First-principles data

Formula  Space group  measured  Method  Result
cubic Laves phase YRh2  -  a = 7.459 Å (C15 Cu2Mg type)  vdW-DF-cx  lattice constant a 7.453 Å
ferruccite (NaBF4)  Cmcm  a = 6.837, b = 6.262, c = 6.792 Å (diffraction, on the paper's own axes)  r2SCAN  lattice constant a 6.786 Å; lattice constant b 6.091 Å; lattice constant c 6.785 Å
Heusler Co2MnSi  Fm-3m  a = 5.659 Å (single crystal, 298 K, single-crystal X-ray diffraction)  r2SCAN+D3  lattice constant a 5.560 Å
CdO  #225  a = 4.695 Å (298 K)  PBEsol  lattice constant a 4.690 Å
cubic Laves phase YbAl2  -  a = 7.884 Å (powder XRD)  PBE  lattice constant a 7.869 Å
cubic BaF2  #225  a = 6.2 Å (298 K)  rev-vdW-DF2  lattice constant a 6.192 Å
TaCl4  C2/m  a = 11.898, b = 6.775, c = 8.145 Å (diffraction cell quoted from ICSD 402406, on the paper's own axes)  PBE+D3  lattice constant a 11.859 Å; lattice constant b 6.773 Å; lattice constant c 8.230 Å; cell angle β 131.62 degrees
CsCl-type PdIn  -  a = 3.249 Å (B2)  vdW-DF-cx  lattice constant a 3.253 Å
BaV2O5(SeO3)  Pnma  a = 13.929, b = 5.379, c = 8.985 Å (296 K, diffraction, on the paper's own axes)  revPBE+D3  lattice constant a 14.000 Å; lattice constant b 5.417 Å; lattice constant c 9.072 Å
matlockite-type PbBrF  -  a = 4.18, c = 7.59 Å  PBE  lattice constant a 4.143 Å; lattice constant c 8.590 Å
NdGaO3  #62  a = 3.851 Å (perovskite, pseudocubic one-formula cell, on the paper's own axes)  rVV10  lattice constant a 5.646 Å; lattice constant b 7.837 Å; lattice constant c 5.503 Å
K3B6O10Cl  #160  a = 10.075, c = 8.864 Å (296 K, diffraction)  rev-vdW-DF2  lattice constant a 10.098 Å; lattice constant c 8.858 Å
BaV6O11  #194  -  rVV10  lattice constant a 5.865 Å; lattice constant c 13.329 Å
SmNbO4  #15  b = 11.18 Å (powder XRD, on the paper's own axes)  HSE06+D3  lattice constant a 7.085 Å; lattice constant b 11.055 Å; lattice constant c 5.084 Å; cell angle β 130.99 degrees
CoB  #62  a = 5.25, b = 3.042, c = 3.956 Å (powder X-ray diffraction, on the paper's own axes)  vdW-DF-cx  lattice constant a 5.109 Å; lattice constant b 3.060 Å; lattice constant c 3.896 Å
rutile ZnF2  -  a = 4.711, c = 3.132 Å (rutile)  BEEF-vdW  lattice constant a 4.832 Å; lattice constant c 3.197 Å